Within optPBE-vdW, the Se_Te defect in SnTe2 (tin telluride) (space group Pa-3) (1 in 16) (remark: doubtful: the average over energy may be far from the value at the Fermi level itself, and can even change the other way) is found to have an electronic density of states near the Fermi level (within about 0.4 eV) of 0.319 states/eV per atom. The (110) face of intermetallic Au2AgZn (space group P4/mmm) (8.3 Å film) was studied in HSE06 hybrid DFT, where its work function φ equals 4.51 eV. Within r2SCAN+rVV10, the Va_F^0 defect (2-fold site) in FeBi2F8 (iron bismuth fluoride) (space group C2/m) (33-atom cell) is found to have a cell spin magnetic moment of 13 Bohr magnetons and a maximum local spin moment of 3.748 Bohr magnetons. scheelite-type SrCrO4 was studied in GGA-PBEsol, where its lowest ω_opt(Γ) (< 0 if imaginary) equals 86.87 1/cm. Within r2SCAN+SOC, the Va_Cu^0 defect (next to 4 Ag and 8 Cu) in intermetallic IrAgCu6 (space group P4/mmm) (32-atom cell, from the pure elements) (remark: doubtful: it includes the strain energy of another functional's geometry) is found to have a defect formation energy of 0.77 eV. intermetallic Pd4AgAu2 (space group C2/c) was studied in r2SCAN meta-GGA, where its calculated band-gap energy equals 0.00 eV. Sr substituting for Cs in CsRb3K2As2 (space group P3m1) (1 in 4) was studied in GGA-PBEsol, where its calculated highest occupied to lowest unoccupied eigenvalue gap equals 0.000 eV. The Va_Ge^0 defect (next to 4 Pt) in Ti3Pt2NiGe3 (titanium platinum nickel germanide) (space group P3m1) (36-atom cell, from the pure elements) was studied in r2SCAN+rVV10+SOC, where its defect formation energy equals 4.24 eV. Within WC, the Nb_Y^0 defect in YNbO4 (yttrium niobium oxide) (space group P2/c) (24-atom cell) is found to have a calculated maximum gap around the Fermi energy of 2.677 eV and a calculated highest occupied to lowest unoccupied eigenvalue gap of 0.080 eV. In experiments on undoped YNbO4 (C2/c), the band gap is 4.4 eV (transmittance). Within r2SCAN+D4, the Bi_Te^0 defect (site 3 of 8) in Bi2Sb4SeTe8 (space group P3m1) (45-atom cell) is found to have a calculated maximum gap around the Fermi energy of 0.277 eV and a calculated highest occupied to lowest unoccupied eigenvalue gap of 0.000 eV. The Va_Te^0 defect (next to 1 Cd and 3 Mg) in Mg2Cd3Se3Te2 (space group Cm) (30-atom cell) was studied in r2SCAN meta-GGA, where its mean outward relaxation of the nearest neighbours around the defect equals -0.434 Å and its maximum displacement of a host atom from its unrelaxed position equals 1.093 Å. Within r2SCAN meta-GGA, a neutral Cu interstitial in In3As2Sb (space group P-3m1) (24-atom cell, from the pure elements) (remark: doubtful: it includes the strain energy of another functional's geometry) is found to have a defect formation energy of 0.15 eV.